Calculated properties

Si4CSn3 (Pmm2) (+1% biaxial strain in the (001) plane) was studied in DFT (r2SCAN), where its lattice constant a equals 3.972 Å, its lattice constant b equals 8.070 Å, its lattice constant c equals 5.542 Å, its density equals 4.491 g/cm³, its mean distance to the nearest neighbour equals 2.266 Å and its shortest distance from Si to its first shell of neighbours equals 1.923 Å. ZrMo3Se8 (R-3m) was studied in hybrid DFT (HSE06), where its calculated band gap equals 0.0 eV. TlSe-type In0.5Ga0.5Se (+2.4% biaxial strain parallel to (001)) was studied in HSEsol+SOC (remark: doubtful: the gap is so narrow that the bands may be crossed or inverted), where its calculated band gap equals 0.1 eV. Within DFT (PBEsol), RbNa2AgO2 (I4/mmm) (in the CsNa2AgO2 lattice) is found to have a bulk modulus of 31 GPa. beta-acetonitrile (ethanenitrile) (Cmc21) (at 3 GPa) was studied in HSE06+D3, where its lattice constant a equals 5.577 Å, its lattice constant b equals 4.949 Å, its lattice constant c equals 7.322 Å, its density equals 1.349 g/cm³, its mean distance to the nearest neighbour equals 1.110 Å and its shortest distance from N to its first shell of neighbours equals 1.154 Å. Measurements on C2H3N (Cmc21) find a = 6.187, b = 5.282, c = 7.887 Å (206 K, diffraction, on the paper's own axes). Within PBEsol+SOC, Cd6Au (R-3) is found to have a calculated band gap of 0.0 eV. NiCu6Ge (P-6m2) was studied in DFT (PBEsol), where its volume equals 12 Å³/atom. Within DFT-LDA, In4AsPSb2 (I-4) (shear strain of +1.5% between the [001] and [110] directions) is found to have a calculated band gap of 0.0 eV. Within DFT (r2SCAN), In3Al2P2N2As (Pm) (uniaxial strain ε = +2% along [001]) is found to have a lattice constant a of 6.570 Å, a lattice constant b of 3.790 Å, a lattice constant c of 15.97 Å, a density of 4.753 g/cm³, a mean distance to the nearest neighbour of 2.201 Å and a shortest distance from Al to its first shell of neighbours of 1.898 Å. Within DFT (r2SCAN), TiVFeCo (F-43m) (+1.6% (001) biaxial strain, out-of-plane dimension fixed) (remark: doubtful) is found to have a magnetic moment of 0.4 μB/atom. ordered AlP0.4As0.6 (I-4m2) was studied in PET-MAD-S 1.6 (machine-learned potential), where its formation energy equals -0.7 eV/atom. Rh3P2 (P-4m2) was studied in hybrid DFT (HSE06), where its formation energy equals -0.9 eV/atom. Within rev-vdW-DF2, tetragonal bismuth(III) oxybromide is found to have a volume of 21 Å³/atom. As measured, it has a volume of 20.64 Å³/atom (diffraction). Within PET-MAD-S 1.6 (machine-learned potential), PbSnSeTe (P4mm) is found to have a volume of 32 Å³/atom. Ga5SeS4 (Immm) was studied in hybrid DFT (HSE06), where its formation energy equals -0.4 eV/atom. Ir3Si2 (P-3m1) (-1% biaxial strain in the (0001) plane) was studied in LDA (VWN), where its density of states within about 0.2 eV of the Fermi level equals 0.209 states/eV per atom. Sb2Se5 (C2/m) was studied in rev-vdW-DF2, where its formation energy equals -0.1 eV/atom. Within r2SCANh, Ag2CdSiS2Se2 (C2) (+1.6% biaxial strain parallel to (001)) is found to have a calculated smallest direct gap of 1.801 eV and a median energy of the optical transitions of 6.196 eV. TiNb4C4 (I4/m) (uniaxial strain ε = +2% along [110]) was studied in HSE03, where its density of states within about 0.2 eV of the Fermi level equals 0.407 states/eV per atom. Within DFT (r2SCAN), Ca2In (P-62m) (remark: doubtful) is found to have a density of states within about 0.2 eV of the Fermi level of 0.483 states/eV per atom. Within DFT-LDA, HfFeIr2Co2Ga2 (P-4m2) is found to have a formation energy of -0.4 eV/atom. Within rev-vdW-DF2, diindium trisulfide (R-3m) is found to have a calculated band gap of 0.8 eV. When In2S3 (β, I41/amd) is measured, the band gap is 2.1 eV (indirect). VCrB4 (Pmma) was studied in PBEsol+DMFT, where its largest lasting moment of a d shell in the paramagnet equals 1.085 μB, its largest instantaneous moment of a d shell equals 2.148 μB and its mass enhancement of the quasiparticles equals 2.323. Within PET-OMat-S (machine-learned potential), Na3GaTe4 (I-42m) (remark: doubtful: it relaxed to a cell whose proportions differ from the given one's by over 8%) is found to have a formation energy of -0.4 eV/atom.